Computed values

According to r2SCAN, SrRuP [No. 129] (-1.6% biaxial strain in the (001) plane) has a cell volume per atom of 24.0 Å3/atom.

At the PBEsol level, CuAlSn2O6 [R3] shows a cell volume per atom of 10.9 Å3/atom.

At the LDA level, ZrTaNiSi3 [Amm2] shows a cell volume per atom of 15.0 Å3/atom.

According to r2SCAN+D3(BJ)-ATM, spinel ZnGa2O4 [Fd-3m] (-1% uniaxial strain along [111]) has a cell volume per atom of 10.2 Å3/atom.

According to HSE06, Be2Ge2PAs3 [No. 5] has a cell volume per atom of 19.1 Å3/atom.

At the HSE06 level, Ca2Pt3Si [No. 166] shows a cell volume per atom of 18.0 Å3/atom.

According to PET-MAD-S 1.6 (machine-learned potential), zirconium germanate (ZrGeO4) [No. 141] (+1% biaxial strain in the (001) plane) has a cell volume per atom of 12.0 Å3/atom. In experiments on unstrained ZrGeO4 (I41/a), the volume is 10.41 Å³/atom (diffraction).

At the HSE06 level, RhPt2Sn [No. 123] shows a cell volume per atom of 15.7 Å3/atom.

According to LDA, RbZnAs [No. 187] has a cell volume per atom of 26.4 Å3/atom.

According to PBEsol, VPd [No. 51] has a cell volume per atom of 13.6 Å3/atom.

According to PBEsol, MgOsO4 [P2/c] has a cell volume per atom of 10.8 Å3/atom.

At the optPBE-vdW level, Hf5Zr3S4 [No. 8] shows a cell volume per atom of 20.0 Å3/atom.

According to r2SCAN, eta-Ti3N2 [R-3m] (at 15 GPa) has a cell volume per atom of 10.5 Å3/atom.

At the HSE06 level, HgGa4Bi4Te [No. 160] shows a cell volume per atom of 32.7 Å3/atom.

According to HISS, BaMg3La2 [No. 123] has a cell volume per atom of 35.1 Å3/atom.

At the vdW-DF2 level, Co2AlSi [Fm-3m] (-0.8% biaxial strain in the (110) plane) shows a cell volume per atom of 11.5 Å3/atom.

According to r2SCAN, Ba5SrSe2Te4 [C2/m] has a cell volume per atom of 40.6 Å3/atom.

According to r2SCAN, AgCuCdSiTe4 [No. 82] has a cell volume per atom of 29.7 Å3/atom.

According to PBEsol, HfSnO4 [No. 65] (-4.5% biaxial strain in the (001) plane) has a cell volume per atom of 11.6 Å3/atom.

According to rSCAN, GaAl2P3 [No. 156] (+3% uniaxial strain along [0001]) has a cell volume per atom of 20.9 Å3/atom.

At the PBEsol level, Ag2HgGeTe3S [No. 8] shows a cell volume per atom of 28.6 Å3/atom.

According to r2SCAN, HfTiMoPd [P4mm] has a cell volume per atom of 16.9 Å3/atom.

According to PBEsol, MgScPdCu [F-43m] has a cell volume per atom of 16.2 Å3/atom.

At the r2SCAN level, HfZr2GeO8 [No. 111] shows a cell volume per atom of 10.8 Å3/atom.